Computed values

With SevenNet-l3i5 (machine-learned potential), we obtain for Ta2NbW5 (P-4m2) a bulk modulus B_0 of 280 GPa.
Calculations on PdNiSi2 (Pmc21) with r²SCAN-L yield a formation energy from the elements of -0.4 eV/atom.
With PBEsol, we obtain for CaSn2S3 (I4/mmm) a formation energy from the elements of -1.0 eV/atom.
With r2SCAN, we obtain for NbMn4Pb (F-43m) a formation energy from the elements of 0.2 eV/atom.
With PBEsol, we obtain for Ta3CuAl2 (Pm) a crystal density of 11.31 g/cm3, an average distance from each atom to its closest neighbor of 2.722 Å, a length of lattice vector a of 4.910 Å, a lattice constant b of 2.874 Å, a c-axis lattice parameter of 6.876 Å and a β angle of the conventional unit cell of 92.21 °.
Calculations on SrSn5Te6 (C2/m) with rev-vdW-DF2 yield a cell volume per atom of 34 Å³ per atom.
With BEEF-vdW, we obtain for delafossite copper gallium oxide (remark: without LO-TO splitting) a highest optical phonon frequency at Γ of 671 cm⁻¹. In the lab, CuGaO2 (R-3m) shows a highest zone-centre phonon of 729 cm⁻¹ (rhombohedral delafossite, Raman spectroscopy).
With OFR2, we obtain for Y2In2S (R-3m) (under biaxial strain of -1% in the (0001) plane) a D(E) averaged from about 0.2 eV below to about 0.2 eV above E_F of 0.604 states/eV per atom.